When Sc5Ru [P-1] is calculated with BEEF-vdW, the mean atomic volume is 22.0 Å³ per atom.

We ran DFT (PBEsol) on In8Bi4SeS3 [C222] and found that its mean atomic volume is 26.3 Å³ per atom.

We ran SevenNet-0 (machine-learned potential) on NiCuAl3 [R3m] and found that its mean atomic volume is 13.9 Å³ per atom.

We ran DFT (PBEsol) on TaPt2 [Pnma] and found that its mean atomic volume is 15.6 Å³ per atom. Experiment gives TaPt2 (Cmcm) a volume of 15.90 Å³/atom (diffraction).